Formula, Space group, Case, Method, Remark, Result, expt.
(100) monoclinic Mg2C3 surface, "C2/m, No. 12", 14.0 Å film, HSE06, -, computed smallest direct gap 1.937 eV, -
(11-20) rhombohedral Pb4CdSTe4 surface, "R-3m, No. 166", 4.4 Å film, HSE06, -, computed smallest direct gap 1.961 eV, -
PdGeSe4, P-1, "As substituting for Ge, 1 in 6", r²SCAN+D3(BJ), -, density of states within about 0.4 eV of the Fermi energy 0.338 states/eV per atom, -
rhombohedral Os4Si3Ge, "R3, No. 146", -, HSE06, -, "mh* (harmonic average over directions) 0.754 m_0; median energy of optical excitations 4.823 eV; energy of mixing ΔE_mix (reference states: OsGe and OsSi, both in space group P213) 10.53 meV/atom", -
La5As4Bi, R-3m, "neutral La vacancy (site 1 of 3), 40-atom cell", r²SCAN+SOC, -, density of states within about 0.4 eV of the Fermi energy 0.377 states/eV per atom, -
MnPt2Cu6, C2/m, "(001) surface, 11.1 Å film", PBEsol, not the ground state, specific surface energy 1.86 J/m^2, -
(101) tetragonal CsHS surface, "I4/m, No. 87", 12.0 Å film, AM05, doubtful: it includes the strain energy of another functional's geometry, specific surface energy 0.17 J/m^2, -
Sc5Ru4In, P4/mmm, "(110) surface, 6.8 Å film", PET-MAD-S 1.6 (machine-learned potential), -, specific surface energy 1.96 J/m^2, -
orthorhombic CsHg2GaTe4, "I222, No. 23", "Sb substitutional on Te, 1 in 16", r²SCAN, -, computed largest gap near EF 1.006 eV; computed HOMO-LUMO energy gap ΔEHL 0.000 eV, -
Pb4S3Se, Pmmn, "(001) surface, 16.8 Å film", MS0, -, ionisation energy 4.68 eV, -
(110) monoclinic BaAuO2 surface, "C2/m, No. 12", 8.8 Å film, r²SCAN+D3(BJ)-ATM, doubtful: it includes the strain energy of another functional's geometry, specific surface energy 1.37 J/m^2, -
rhombohedral SbSeCl, "R-3m, No. 166", "two-dimensional structure, 5 layers", HSE12+SOC, doubtful, conduction band minimum below the vacuum level 5.29 eV, -
trigonal SrRuOsO6, "P312, No. 149", "N substitutional on O, 5.56% N", OFR2, doubtful, net μ_spin per cell 1 μ_B; largest atomic spin magnetic moment 1.337 μ_B, -
MoO3-II, "P2_1/m, No. 11", "Ga substitutional on Mo, 1 in 8", r²SCAN, doubtful: it includes the strain energy of another functional's geometry, energy of substitution 4.62 eV, -
monoclinic Ge2SnF8, "C2/m, No. 12", "two-dimensional structure, 3 layers", vdW-DF3-opt2, -, conduction band minimum below the vacuum level 3.90 eV, -
triclinic In2Ga3Al3Sb8, "P1, No. 1", "Te substitutional on Sb (site 6 of 8), 1 in 16", HSE06, doubtful: it includes the strain energy of another functional's geometry, energy of substitution 0.42 eV, -
tetragonal NbMoPt14, "P4/mmm, No. 123", "neutral Pt vacancy (site 4 of 5), 32-atom cell, from the pure elements", r²SCAN, -, ΔEf 1.18 eV, -
(110) tetragonal Fe2GeSi surface, "P4/mmm, No. 123", 3.9 Å film, LDA, doubtful: it includes the strain energy of another functional's geometry, specific surface energy 1.77 J/m^2, -
orthorhombic Li2LaSbO4, "Imma, No. 74", -, r²SCAN, doubtful: the cell and its end members may not have kept one structure, "energy of mixing ΔE_mix (reference states: LiLaO2 and LiSbO2, both in space group P4/nmm) 21.18 meV/atom", -
monoclinic MnGeCl4, "C2/m, No. 12", "neutral H in an interstitial position, 36-atom cell, from the pure elements", MACE-MPA-0 (machine-learned potential), doubtful: it includes the strain energy of another functional's geometry, ΔEf 1.04 eV, -
(010) triclinic CuNbO3 surface, "P-1, No. 2", 13.5 Å film, HISS, -, computed smallest direct gap 2.835 eV, "bulk CuNbO3 (C2/m): smallest direct gap = 2.09 eV (powder, diffuse reflectance)"
CaSc2Zn9, C2/m, -, PBEsol, -, density of states within about 0.4 eV of the Fermi energy 0.581 states/eV per atom; isotropic shear modulus μ (Hill approximation) 49.00 GPa; VRH-averaged elastic modulus E 122.9 GPa; Poisson's ratio (Voigt–Reuss–Hill average) 0.254; longitudinal wave speed cL in a polycrystal 4.954 km s⁻¹; transverse wave speed cT in a polycrystalline solid 2.844 km s⁻¹, -
(100) tetragonal Be2SnSiP4 surface, "I-4, No. 82", 7.8 Å film, r²SCAN, -, avg. NN distance rNN 2.202 Å; slab thickness between the outermost nuclei 7.184 Å; shortest nearest-neighbor distance 2.082 Å, -
trigonal CsCaSbCl6, "P312, No. 149", "Pb substitutional on Sb, 25% Pb", PBEsol+D3(BJ), -, computed largest gap near EF 3.281 eV; computed HOMO-LUMO energy gap ΔEHL 0.201 eV, -